tetragonal perovskite KNbO3 by LDA → volume 12 Å³ per atom [lab value: volume 12.98 Å³/atom (diffraction)]